DFT results

At the LDA level, BaCaIr2Ge6 in #38 (under 12 GPa pressure) shows a DOS near EF (about ±0.2 eV) of 0.332 states/eV per atom.
According to vdW-DF3-opt1, MgZnIn2F6 in Fm-3m (remark: without LO-TO splitting) has a highest phonon wavenumber at q = 0 (without LO–TO splitting) of 469 cm⁻¹.
At the vdW-DF2 level, Mo2GaC in #160 shows a mean atomic volume of 14 Å³/atom.
At the LDA level, TiPt2Ni in #123 (same cell size and shape as ZrPt2Ni) shows a DOS near EF (about ±0.2 eV) of 0.464 states/eV per atom, a mean magnitude of the group velocity on the Fermi surface of 2.215 10⁵ m/s and a maximum spin magnetic moment on a single atom of 0.000 Bohr magnetons.
According to GAM, ZnPbSn2P3Sb in #1 ((100) plane strained biaxially by -0.5%) has a lowest Γ-point phonon frequency excluding acoustic modes (imaginary reported as negative) of 54.05 cm⁻¹.
At the r²SCAN level, Co3Rh in #221 shows an E_form of 0.0 eV per atom.
At the r2SCAN+D4 level, LuNaSSe in #166 shows a mean atomic volume of 23 Å³/atom.
At the AM05 level, Cd3HgTe4 in #160 shows a mean atomic volume of 34 Å³/atom.
According to LAK, LaAuAl in #12 has a DOS near EF (about ±0.2 eV) of 0.536 states/eV per atom.
According to SevenNet-l3i5 (machine-learned potential), Mg4ZnSe5 in #119 has an E_form of -1.1 eV per atom.
According to HISS, BaIn2PbO6 in #148 has a me* of 0.38 mₑ.
According to DD-RSH-CAM, C2Cl4S2 in #14 (under 6 GPa pressure) has a calculated lowest direct band-gap energy E_dir of 4.929 eV.
According to r²SCAN, In3Ga2P3Sb2 in #160 ([1-100] axis strained by +3%, remaining dimensions unchanged) has an energy difference ΔE with respect to the unstrained lattice of 7.211 meV/atom and a longitudinal stress in uniaxial tension (+) or compression (−) of 2.759 GPa.
At the SOGGA level, Pt in Fm-3m (-0.5% biaxial strain in the (110) plane) shows a mean atomic volume of 15 Å³/atom. Experiment gives unstrained Pt (Fm-3m) a volume of 15.09 Å³/atom (diffraction).
At the LDA level, Al5As4Sb in #160 shows a mean atomic volume of 23 Å³/atom.
At the PBEsol level, nickel metasilicate (NiSiO3) in #148 shows a mean atomic volume of 9 Å³/atom.
At the HSE06 level, Ba4Bi3SbO10 in #1 shows a me* of 0.80 mₑ.
At the r²SCAN level, CdAg5 in #123 shows a DOS near EF (about ±0.2 eV) of 0.265 states/eV per atom, an orientationally averaged unscreened plasma frequency of 8.706 eV, an ab-plane unscreened plasma frequency of 8.752 eV, a free-carrier plasma energy in the c direction of 8.613 eV, a (ρλ)_avg over directions of 9.055 10⁻¹⁶ Ω m² and a (ρλ)_ab of 8.705 10⁻¹⁶ Ω m².
According to LDA, HfSnGe2O8 in #65 has a me* of 0.29 mₑ.
At the r²SCAN level, Zr3N2O3 in #63 shows an E_form of -2.9 eV per atom.
At the PBEsol level, LaPtAu2 in #139 shows an E_form of -0.6 eV per atom.
According to HSE06, MgCdZnO3 in #156 ((0001) plane strained biaxially by -1.5%) has a calculated energy gap of 1.8 eV.
At the GFN1-xTB (tight binding) level, 3R-MoSe2 in R3m (+2.4% biaxial strain in the (0001) plane, other dimensions held) (remark: doubtful: it relaxed to a cell whose proportions differ from the given one's by over 8%) shows a calculated energy gap of 0.8 eV. Experiment gives MoSe2 (R3m) an optical gap of 1.54 eV (nanostructure, 1 layer, photoluminescence).
According to rev-vdW-DF2, HfTa2VC2 in #6 has a DOS near EF (about ±0.2 eV) of 0.667 states/eV per atom.
According to LDA, 6H-zinc(II) sulfide in #186 (under 1.5 GPa pressure) has a mean atomic volume of 18 Å³/atom. In the lab, ZnS (8-layer polytype, P63mc) at ambient pressure shows a volume of 19.71 Å³/atom (diffraction).
At the MACE-MPA-0 (machine-learned potential) level, YNb2Al4 in #139 shows an E_form of -0.4 eV per atom.
At the rVV10 level, ZrHfGeS6 in #156 (remark: without LO-TO splitting) shows a highest phonon wavenumber at q = 0 (without LO–TO splitting) of 352 cm⁻¹.
At the r²SCAN level, molybdenum (Mo) shows a mean atomic volume of 16 Å³/atom. In experiments on it, the volume is 15.57 Å³/atom (diffraction).
At the AM05 level, SnCSi in #164 shows a mean atomic volume of 17 Å³/atom.
At the PBEsol level, In3Al2P4Sb in R3m shows a mean atomic volume of 25 Å³/atom.
At the AM05 level, LaNiO3 in #74 shows a DOS near EF (about ±0.2 eV) of 0.388 states/eV per atom.
At the r²SCAN level, Y2ScZrP4 in #10 shows a resistivity ρ at 300 K of 17 uOhm cm.